Computed values

Hf substituting for Sc (3-fold site) in Sc3P2Bi [P63/mmc] (1 in 18) was studied in PBEsol, where its density of states within about 0.4 eV of the Fermi energy equals 0.414 states/eV per atom.
Na_Ga in chalcopyrite CuGaS2 (substituted fraction x = 1/8) was studied in HSE06, where its theoretical largest E_g near the Fermi energy equals 2.041 eV, its theoretical E_LUMO − E_HOMO equals 0.000 eV, its total spin moment m_s of the cell equals 0.000 Bohr magnetons and its largest on-site spin moment equals 0.002 Bohr magnetons. Experiment gives undoped CuGaS2 (chalcopyrite, I-42d) a band gap of 2.43 eV (300 K).
Within PBEsol, B_N (4-fold site) in N5Nb4 [I4/m] (substituted fraction x = 1/20) is found to have a substitution energy E_sub of 3.28 eV.
Ba2Cu3O5 [Immm] was studied in LDA (remark: doubtful: it includes the strain energy of another functional's geometry), where its ΔE_f equals -1.74 eV/atom.
RuSi3Th(100) [I4mm] (4.2 Å thick film) was studied in r²SCAN, where its density of states within about 0.2 eV of the Fermi energy equals 0.605 states/eV per atom.
Within r²SCAN+SOC, AgNTi2Zr [P4/mmm] is found to have a density of states within about 0.4 eV of the Fermi energy of 0.742 states/eV per atom.
Sr_Yb in Ga4MgYb [P-6m2] (substituted fraction x = 1/6) was studied in HSE06 (remark: doubtful), where its density of states within about 0.4 eV of the Fermi energy equals 0.166 states/eV per atom.
AlV5 [Cmmm] was studied in PBEsol, where its Debye temperature Θ_D from the average sound velocity equals 468.2 K.
H3MgNi2(110) [Cmce] (8.0 Å thick film) was studied in r²SCAN, where its density of states within about 0.2 eV of the Fermi energy equals 0.285 states/eV per atom.
LaPdPt4 [P6/mmm] was studied in PET-OMat-S (machine-learned potential), where its elastic constant C44 equals 68.99 GPa, its maximum zone-centre vibrational frequency of the computational cell equals 236.1 cm⁻¹, its VRH Poisson's ratio equals 0.309, its longitudinal wave velocity of the polycrystalline aggregate equals 4.161 km/s, its transverse acoustic velocity v_T in polycrystalline form equals 2.187 km/s and its Debye temperature Θ_D from the average sound velocity equals 273.4 K.
As2BaLi2(100) [I4/mmm] (9.0 Å thick film) was studied in HSE06, where its average nearest-neighbor distance ⟨d_NN⟩ equals 2.658 Å, its film thickness t from the outermost nuclear positions equals 7.218 Å and its closest atom–atom distance equals 2.464 Å.
Within PET-OMat-S (machine-learned potential), Ni2Sc2Si(100) [Immm] (7.8 Å thick film) is found to have an E_surf of 1.65 J m⁻².
Within r²SCAN, theta-Al2Cu [I4/mcm] is found to have an average volume per atom of 14.4 A^3/atom. In the lab, Al2Cu (I4/mcm) shows a volume of 14.96 Å³/atom (diffraction).
AlAs2Ga2P(010) [Imm2] (5.9 Å thick film) was studied in HLE16, where its theoretical minimum direct band gap equals 1.402 eV.
MgCo4Ga3 [R-3m] was studied in PBEsol, where its density of states within about 0.4 eV of the Fermi energy equals 0.523 states/eV per atom.
Pt_Ag in Ag2Ge4La3Rh2 [Immm] (substituted fraction x = 1/6) was studied in rVV10, where its density of states within about 0.4 eV of the Fermi energy equals 0.648 states/eV per atom.
A neutral Ni-on-Mg antisite in Mg2Ni3B [R-3m] (24-atom cell, from the pure elements) was studied in LDA (remark: doubtful: it includes the strain energy of another functional's geometry), where its defect formation energy equals 0.80 eV.
Cl_O (site 2 of 2) in a sheet of Br2CoO3Sb2 (substituted fraction x = 1/12) was studied in PBEsol (remark: not the ground state), where its work function equals 4.19 eV.
Within PET-OMat-S (machine-learned potential), Fe2Co3Ge [P-3m1] is found to have an average volume per atom of 11.7 A^3/atom.
Within r²SCAN, CPRu2Y [Cmcm] is found to have a cell length a of 3.775 Å, a b of 10.97 Å, a lattice parameter c of 7.028 Å, a calculated density of 7.620 g cm⁻³, an average nearest-neighbor distance ⟨d_NN⟩ of 2.120 Å and a closest atom–atom distance of 1.853 Å.
Within PET-OMAD-S (machine-learned potential), CaCuGaPd [R3m] is found to have an average volume per atom of 19.2 A^3/atom.
ClI4Rb5 [Immm] was studied in PBEsol, where its transverse acoustic velocity v_T in polycrystalline form equals 1.280 km/s and its Debye temperature Θ_D from the average sound velocity equals 118.9 K.
A sheet of HfPt3Se8 [C2/m] (2L) was studied in r²SCAN+D3(BJ), where its cleavage energy equals 0.35 J m⁻².
Within HSE06+D3, a sheet of Hf2S4Se2Sn [Cm] (1L) is found to have a cleavage energy of 0.22 J m⁻².